Task: estimate the r²SCAN+rVV10 result for GeSb2SeTe3 [Imm2] (remark: doubtful: it includes the strain energy of another functional's geometry).
Answer: ΔEf -0.03 eV atom⁻¹

Task: estimate the r2SCAN result for Ge3In4O14Si [R-3m, No. 166] (remark: doubtful).
Answer: hole effective mass mh* harmonically averaged over directions 3.886 m_0

Q: What does WC give for KNaH2Te2 [Pm] (+3.6% uniaxial strain along [010], other dimensions held)?
A: The me* is 0.28 m_0.

Task: estimate the RPBE result for a two-dimensional (2D) nanosheet of SSe3Zr2.
Answer: hole effective mass mh* harmonically averaged over directions 0.198 m_0

Q: What does HSE06 give for MoSSe3V [P3m1, No. 156] (on the lattice of WMoSSe3)?
A: The magnetic moment per atom is 0.17 μ_B/atom.

Q: What does PBE give for MgZnW2O8 [P2] (+3% biaxial strain in the (001) plane)?
A: The distance from W to its farthest first-shell neighbor is 2.187 Å and the out-of-plane strain ε⊥ for the (001) orientation is -2.008 %.

Task: estimate the PBE result for HfFe2 [Fd-3m].
Answer: magnetic moment per atom 1.07 μ_B/atom
In the lab, HfFe2 (Fd-3m) shows a net moment of 1.12 μB/atom (at 4.2 K).

Q: What does PBE give for sodium bismuth oxide (NaBiO2) [P63/mmc, No. 194]?
A: The average volume per atom is 19.5 Å³ per atom.
When NaBiO2 (C2/c) is measured, the volume is 15.60 Å³/atom (diffraction).

Q: What does PBE give for Nb3Ru6Co2Ni [Pmm2]?
A: The D(E) averaged from about 0.4 eV below to about 0.4 eV above EF is 1.022 states/eV per atom.

Task: estimate the TASK result for CdI2-type Se2Sn.
Answer: me* 0.37 m_0
As measured, it has an electron mass of 2.9 m_e (trigonal, density-of-states).

Task: estimate the rev-vdW-DF2 result for NbSeTe [P-6m2, No. 187] (+0.75% shear strain between [11-20] and [0001]).
Answer: D(E) averaged from about 0.2 eV below to about 0.2 eV above EF 1.097 states/eV per atom, energy difference ΔE with respect to the unstrained lattice 0.031 meV per atom and shear stress 0.060 GPa

Task: estimate the PBE result for a two-dimensional (2D) nanosheet of S4Se2Sn2V (remark: doubtful).
Answer: conduction band minimum below the vacuum level 5.76 eV